{"compound": "trigonal ScAl2N3", "space_group": "P3m1, trigonal", "system": "at 4 GPa", "method": "DFT-HSE06", "calculated band gap [eV]": 4.16}
{"compound": "SrCaB4C4", "space_group": "I422", "method": "Hartree-Fock", "calculated band gap [eV]": 6.34}
{"compound": "rhombohedral Al3B2As5", "space_group": "R3m, rhombohedral", "system": "-2.4% biaxial strain in the (10-10) plane", "method": "r2SCANh", "calculated band gap [eV]": 1.09}
{"compound": "tetragonal Ba2TaSnO6", "space_group": "P4/mmm, tetragonal", "system": "at 16 GPa", "method": "DFT-HSE06", "calculated band gap [eV]": 0.00}
{"compound": "orthorhombic Zr5Ir", "space_group": "Cmmm, orthorhombic", "method": "WC", "calculated band gap [eV]": 0.00}
{"compound": "rhombohedral PdAg2Sn4", "space_group": "R-3m, rhombohedral", "method": "DFT-PBEsol", "calculated band gap [eV]": 0.00}
{"compound": "rhombohedral AlGaAsSb", "space_group": "R3m, rhombohedral", "method": "DFT-HSE06", "calculated band gap [eV]": 0.17}
{"compound": "hexagonal rubidium chloride", "space_group": "P63/mmc, hexagonal", "method": "DFT (LDA)", "calculated band gap [eV]": 4.45, "measured": "RbCl (Fm-3m): band gap = 8.3 eV"}
{"compound": "tetragonal CaTi2Pt3", "space_group": "P4/mmm, tetragonal", "method": "DFT-HSE06", "calculated band gap [eV]": 0.00}
{"compound": "trigonal CdSnF6", "space_group": "P312, trigonal", "method": "DD-RSH-CAM", "calculated band gap [eV]": 10.21}
{"compound": "orthorhombic Cr4N", "space_group": "Cmmm, orthorhombic", "method": "SCAN+rVV10", "calculated band gap [eV]": 0.00}
{"compound": "monoclinic BiSbSe3", "space_group": "P2/m, monoclinic", "method": "HSE06+D3(BJ)", "calculated band gap [eV]": 0.55}
{"compound": "tetragonal Ti2InGa", "space_group": "P4/mmm, tetragonal", "method": "DFT-HSE06", "calculated band gap [eV]": 0.00}
{"compound": "orthorhombic MgBeO2", "space_group": "Pmc21, orthorhombic", "method": "DFT-PBEsol", "calculated band gap [eV]": 4.49}
{"compound": "InGa4PAs4", "space_group": "R3m", "system": "+1.5% biaxial strain in the (0001) plane, other dimensions held", "method": "DD-RSH-CAM", "calculated band gap [eV]": 0.73}
{"compound": "tetragonal GdAgGa2Al", "space_group": "I-4m2, tetragonal", "method": "DFT-HSE06", "calculated band gap [eV]": 0.00}
{"compound": "triclinic Rb3GaF6", "space_group": "P-1, triclinic", "method": "DFT-HSE06", "calculated band gap [eV]": 8.15}
{"compound": "tetragonal ZrMg2Ga", "space_group": "I4/mmm, tetragonal", "method": "DFT-HSE06", "calculated band gap [eV]": 0.00}
{"compound": "orthorhombic ZnSiAsP", "space_group": "I212121, orthorhombic", "method": "MS-B86bl", "calculated band gap [eV]": 1.41}
{"compound": "monoclinic Ba2N2Br", "space_group": "C2/c, monoclinic", "system": "-2.4% uniaxial strain along [100]", "method": "HISS", "calculated band gap [eV]": 0.00}
{"compound": "cubic barium silicide", "method": "DFT (LDA)", "calculated band gap [eV]": 0.00, "measured": "BaSi2 (orthorhombic BaSi2 type, Pnma): band gap = 1.3 eV (300 K, indirect)"}
{"compound": "orthorhombic Hg3Zn2Se5", "space_group": "Imm2, orthorhombic", "method": "B3LYP", "calculated band gap [eV]": 0.82}
{"compound": "rhombohedral Y2N", "space_group": "R-3m, rhombohedral", "system": "on the lattice of In2N", "method": "r2SCAN+SOC", "calculated band gap [eV]": 0.00}
{"compound": "ZrTiO4", "space_group": "C2", "system": "+1.5% biaxial strain in the (001) plane", "method": "MS-PBEl", "calculated band gap [eV]": 2.78, "measured": "unstrained ZrTiO4 (alloy, Pbcn): band gap = 3.65 eV (diffuse reflectance at room temperature)"}